Simulation summary

ordered Hf0.25Zr0.75Se2 [C2/m, #12] / LDA / E_f -1.13 eV per atom
gold (Au), -2.25% biaxial strain in the (001) plane / EAM (force field) / energy relative to the unstrained structure 4.355 meV/atom / average in-plane normal stress (+ tensile, − compressive) -1.966 GPa
GeSiN2O [P21] / HSE06@PBE / calculated band gap 5.36 eV
ordered Sn0.25Ge0.75Se [Pm, #6], -0.75% uniaxial strain along [010] / GW (G0W0@PBE) / calculated band gap 0.81 eV
rocksalt barium telluride / GGA-PBE / bulk modulus 28 GPa; vs experiment: bulk modulus 30.5 GPa (NaCl type, mean cation polyhedral modulus, equals crystal's by symmetry)
ZrTiSe4 [P2/m] / GGA-PBEsol / mean density of states in a window of roughly ±0.2 eV centred on EF 0.174 states/eV per atom
sodium orthovanadate (Na3VO4) [I-42m, #121] / GGA-PBE / E_f -2.15 eV per atom; vs experiment: Na3VO4 (phase not stated): formation enthalpy -1768 kJ/mol (298 K)
ordered Sc0.5Al0.5N [R-3m, #166] / GW (G0W0@PBE) / calculated smallest direct gap 3.865 eV
AgAl [R-3m], started as CuPt type / r²SCAN / E_f -0.02 eV per atom
Na2LiF3 [P-3m1], -1% biaxial strain in the (0001) plane / PET-OMAD-S (machine-learned potential) (remark: without LO-TO splitting) / ω_max(Γ) 504 cm-1
ordered Ge0.5Si0.5O2 [P2_1, #4], -1.5% biaxial strain in the (001) plane / HSE06@PBE / calculated smallest direct gap 5.940 eV
ordered CdS0.75Te0.25 [R-3m, #166] / r²SCAN / volumetric mass density 6.319 g cm⁻³ / mean nearest-neighbor separation 2.775 angstrom / a-axis lattice constant 3.954 angstrom / c-axis length 39.22 angstrom / mean bond length between the Cd site and its 6 nearest neighbours 2.811 angstrom
CoPtFe2 [Pmmm, #47] / EAM (force field) / bulk modulus 170 GPa
ordered W0.5Mo0.5S1.75Se0.25, 2D form, +0.5% biaxial strain in its plane / HSE / calculated band gap 2.15 eV
ordered PbZr0.5Ti0.5O3 [P4mm, #99], -3.6% biaxial strain in the (100) plane / GGA-PBE (remark: doubtful) / electron effective mass 0.87 m_e
Li2TiWO6 [R3, #146], -2.4% uniaxial strain along [0001] / GGA-PBE / mean atomic volume 10.2 Å3/atom
CSi3 [P3m1] / LDA / mean density of states in a window of roughly ±0.2 eV centred on EF 0.239 states/eV per atom / average vF 5.571 10⁵ m/s
Ba2SbI [P3m1, #156] / GGA-PBEsol / calculated smallest direct gap 1.423 eV
TaZn2 [Cmmm, #65] / PET-OMat-S (machine-learned potential) / bulk modulus 129 GPa
orthorhombic Ag3Sn, +1.2% biaxial strain in the (001) plane / MACE-MPA-0 (machine-learned potential) / mean atomic volume 19.7 Å3/atom; vs experiment: unstrained Ag3Sn (Pmmn): volume 18.49 Å³/atom (diffraction)
Pb2TiTaO6 [P4/mmm] / WC / mean atomic volume 12.8 Å3/atom
indium phosphate (InPO4) [Pnma, #62], -2.4% uniaxial strain along [010] / GGA-PBEsol / mean atomic volume 12.3 Å3/atom; vs experiment: unstrained InPO4 (Cmcm): volume 11.75 Å³/atom (diffraction)
cubic strontium stannate [Pm-3m, #221], +2% uniaxial strain along [111] / LDA / electron effective mass 0.16 m_e
ordered TiHg0.5Cd0.5 [Fm-3m, #225] / MACE-MPA-0 (machine-learned potential) / c11 93.20 GPa / c12 97.58 GPa / c44 75.00 GPa
YScInN3 [P3m1] / r²SCAN+D3(BJ) / c33 364.8 GPa / c44 98.66 GPa / polycrystalline Poisson's ratio ν (Hill average) 0.251 / longitudinal sound velocity vl (polycrystalline) 7.369 km/s / vt (polycrystal) 4.251 km/s / θD from elastic constants 602.0 K
Sc2OSeTe [Cm, #8] / MACE-MPA-0 (machine-learned potential) (remark: doubtful: the cells may differ in a second way, such as a distortion that only some of them made, so their differences needn't come from the stated change) / θD from elastic constants 306.5 K
Cr2CoPb [Fm-3m, #225] / SevenNet-l3i5 (machine-learned potential) / mean atomic volume 15.3 Å3/atom
strontium hafnate (SrHfO3) [Amm2, #38] / PET-OMAD-S (machine-learned potential) / mean atomic volume 13.8 Å3/atom
NbW2MoS8 [P3m1, #156] / PBE+D3(BJ) / E_f -1.02 eV per atom
Ag2ClBr [P3m1] / optB88-vdW / mean atomic volume 29.3 Å3/atom
BaFe2Ga2O7 [C2/c, #15] / r²SCAN / magnetization M 0.00 μB per atom
ordered Hf0.5Ti0.5GeO4 [I-4, #82] / GGA-PBE / volumetric mass density 6.752 g cm⁻³ / mean nearest-neighbor separation 1.851 angstrom / a-axis lattice constant 4.832 angstrom / c-axis length 10.53 angstrom / mean bond length between the Ti site and its 8 nearest neighbours 2.139 angstrom